{"compound": "Ba5P4", "space_group": "Cmce", "system": "(001) surface, 16.7 Å film", "method": "HSE06", "ionization potential [eV]": 2.34}
{"compound": "LuCuSi", "space_group": "P63/mmc", "system": "(11-20) surface, 8.1 Å film", "method": "N12", "remark": "doubtful", "electronic DOS in a window of about ±0.2 eV centered on the Fermi energy [states/eV per atom]": 0.300}
{"compound": "ordered In0.5Al0.5S", "space_group": "P-1", "method": "r2SCAN-L", "mean atomic volume [Å³/atom]": 24.7}
{"compound": "Au3Cu7", "space_group": "C2/m", "system": "(100) slab, 13.3 Å slab", "method": "HSE06", "calculated band gap [eV]": 0.00}
{"compound": "Y4Ni3PdSi2", "space_group": "Cm", "method": "MS-B86bl", "remark": "doubtful: it includes the strain energy of another functional's geometry", "energy relative to the composition-weighted average of Y2Ni2Si and Y2Pd2Si in their Immm forms [meV per atom]": 3.250}
{"compound": "CoCu2", "space_group": "I4/mmm", "system": "(001) slab, 22.0 Å slab", "method": "r2SCAN", "E_vac − E_F [eV]": 4.55}
{"compound": "ZrRuI6", "space_group": "P31m", "system": "Zr_I⁰ defect (site 2 of 2), 24-atom simulation cell, with respect to the elemental phases", "method": "PET-OMat-S (machine-learned potential)", "remark": "doubtful: it includes the strain energy of another functional's geometry", "ΔE_f [eV]": 2.57}
{"compound": "BaNi2Al9", "space_group": "P6/mmm", "system": "Zn_Al defect (2-fold site), 1-in-18 replacement", "method": "LDA", "electronic DOS in a window of about ±0.4 eV centered on the Fermi energy [states/eV per atom]": 0.316}
{"compound": "SnS", "space_group": "Cmc21", "system": "sheet, 3 layers", "experimental value": "SnS (orthorhombic monolayer, Pnma): optical gap = 1.4 eV (monolayer, UV-visible absorption)", "method": "r2SCAN", "calculated band gap [eV]": 1.47}
{"compound": "MgNi2Cu3", "space_group": "R-3m", "system": "(0001) surface, 12.5 Å film", "method": "PBEsol", "remark": "doubtful", "electronic DOS in a window of about ±0.2 eV centered on the Fermi energy [states/eV per atom]": 0.732}
{"compound": "Fe3In4", "space_group": "C2/m", "method": "PET-OMat-S (machine-learned potential)", "θ_D from the mean sound velocity [K]": 272.7}
{"compound": "Sr3Ag9Zn2", "space_group": "Immm", "system": "Ca substituting for Sr (16-fold site), 11.1% Ca", "method": "r2SCAN", "unit-cell parameter a [Å]": 4.643, "length of lattice vector b [Å]": 10.04, "lattice parameter c [Å]": 13.34, "mean distance between the dopant and its 16 nearest neighbours [Å]": 3.466, "volume change per atom [%]": -0.449}
{"compound": "Pb2O3", "space_group": "R-3", "system": "Ge substituting for Pb (6-fold site), 1 in 16", "method": "PBEsol", "substitution energy [eV]": -2.28}
{"compound": "Ta2CN", "space_group": "P-6m2", "system": "(11-20) slab, 8.9 Å slab", "method": "LDA", "electronic DOS in a window of about ±0.2 eV centered on the Fermi energy [states/eV per atom]": 0.508}
{"compound": "W2Ru3Co3", "space_group": "P-6m2", "system": "V_Co⁰ defect, 24-atom simulation cell, with respect to the elemental phases", "method": "HSE06", "remark": "doubtful: it includes the strain energy of another functional's geometry", "ΔE_f [eV]": 1.88}
{"compound": "ZnIn2SSe3", "space_group": "P1", "system": "neutral Se-on-S antisite, 35-atom cell", "method": "PBEsol", "calculated largest energy gap near the Fermi level [eV]": 0.990, "calculated occupied-unoccupied gap [eV]": 0.990}